PbLa2O4 (lead lanthanum oxide) (#63) / DFT-PBE / cell volume per atom: 18.3 A^3/atom
Nb-Ru-Al compound NbRu2Al (#123) / DFT-PBE / cell volume per atom: 14.8 A^3/atom [measured: NbRu2Al (Fm-3m): volume 14.43 Å³/atom (diffraction)]
Ga2AsBr (Pmn21) / DFT-PBEsol / cell volume per atom: 27.9 A^3/atom
HfSn2GeO8 (#10) / SevenNet-l3i5 (machine-learned potential) / cell volume per atom: 11.9 A^3/atom
InGaAl4N6 (indium gallium aluminum nitride) (#8) / PBE+D3 / cell volume per atom: 11.5 A^3/atom
In2Ga2AlSb3As2 (Cm) / DFT-PBE / cell volume per atom: 29.8 A^3/atom
ZrTiO4 (zirconium titanium oxide) (#13) / SevenNet-0 (machine-learned potential) / cell volume per atom: 13.3 A^3/atom
CeNi2B2C (#139) / DFT-PBEsol / cell volume per atom: 10.9 A^3/atom
Ti-Ta-Ni-Al compound Ti3TaNi2Al6 (#10) / DFT-PBEsol / cell volume per atom: 14.6 A^3/atom
LiPd2Sn (Fm-3m) / DFT-PBEsol / cell volume per atom: 15.3 A^3/atom [measured: volume 15.36 Å³/atom (diffraction)]
cubic ZnSe / PET-OMat-S (machine-learned potential) / cell volume per atom: 23.6 A^3/atom [measured: volume 22.55 Å³/atom (diffraction)]
In2AlAs3 (P3m1) / MACE-MPA-0 (machine-learned potential) / cell volume per atom: 27.4 A^3/atom